Calculated properties

| crystal | symmetry | case | method | remark | result | experiment |
|---|---|---|---|---|---|---|
| La4N2Se3 | Pnnm, #58 | (100) facet, 7.2 Å slab | DFT (PBEsol) | doubtful: it includes the strain energy of another functional's geometry | surface energy 0.74 J/m² | - |
| Ta2WMo2 | C2/m | (100) surface, 19.6 Å film | DFT (PBEsol) | doubtful: it includes the strain energy of another functional's geometry | surface energy 3.41 J/m² | - |
| antiperovskite Ni3CdC | Pm-3m | - | DFT (PBEsol) | doubtful | density of states within about 0.4 eV of the Fermi level 0.648 states/eV per atom | - |
| Li5NCl2 | R-3m, #166 | O(N), substituted fraction x = 1/4 | SCAN | doubtful: it includes the strain energy of another functional's geometry | substitution energy -1.90 eV | - |
| strontium magnesium hydride (Sr2MgH6) | P-3m1, #164 | neutral Vac(H), 27-atom supercell | PBE0@PBE | doubtful | net spin moment of the cell 1 μB | - |
| CaGa | Cmcm | (100) surface, 7.9 Å film | vdW-DF-cx | - | computed band gap 0.00 eV | - |
| orthorhombic PdSi | - | (100) facet, 11.1 Å slab | DFT (PBEsol) | - | work function 4.88 eV | - |
| Hf4NbC5 | I4/mmm | (110) surface, 4.6 Å film | PET-OMat-S (machine-learned potential) | - | surface energy 1.68 J/m² | - |
| yttrium indium nitride (YIn2N3) | Immm, #71 | (001) facet, 14.9 Å slab | SevenNet-l3i5 (machine-learned potential) | - | surface energy 1.60 J/m² | - |
| Li-Al compound Li3Al2 | R-3m, #166 | (0001) facet, 4.7 Å slab | DFT (r2SCAN) | - | computed band gap 0.00 eV | - |
| manganese nickel phosphide (MnNiP) | Pnma, #62 | (010) facet, 6.9 Å slab | DFT (PBE) | - | work function 4.60 eV | - |
| Cd3Zn2S2Se3 | Cm | - | PET-OMAD-S (machine-learned potential) | - | formation energy -0.64 eV per atom | - |
| ordered AlP0.25As0.75 | Amm2, #38 | - | GFN1-xTB (tight binding) | - | volume 21.5 Å³ per atom | - |
| Hg2SiO4 | Fddd, #70 | two-dimensional (2D) nanosheet, 2 ML | PBE+D3 | - | computed band gap 2.73 eV | - |
| wurtzite GaN | P63mc | - | DFT (PBE) | doubtful: it includes the strain energy of another functional's geometry | formation energy -0.37 eV per atom | formation enthalpy = -100 kJ/mol |
| TiGeSb | P4/nmm, #129 | (100) facet, 5.5 Å slab | DFT (PBEsol) | - | surface energy 1.54 J/m² | - |